Computed values

Task: estimate the r2SCAN result for BaCuYSe3 in P21/m (remark: without LO-TO splitting).
Answer: highest Γ-point phonon frequency 208 cm-1

Task: estimate the PET-MAD-S 1.6 (machine-learned potential) result for Co3Si in P63/mmc, No. 194 ((10-10) plane strained biaxially by +2%) (remark: without LO-TO splitting).
Answer: highest Γ-point phonon frequency 357 cm-1

In the lab, unstrained ZrGeO4 (I41/a) shows a highest zone-centre phonon of 802 cm⁻¹ (powder, Raman spectroscopy).
Q: What does HSE06 give for ZrGeO4 in I41/a (+1.5% biaxial strain in the (001) plane, other dimensions held) (remark: without LO-TO splitting)?
A: The highest Γ-point phonon frequency is 776 cm-1.

Q: What does r2SCAN give for ordered Cd0.25Zn0.75S0.5Se0.5 in Cmm2, No. 35 (remark: without LO-TO splitting)?
A: The highest Γ-point phonon frequency is 299 cm-1.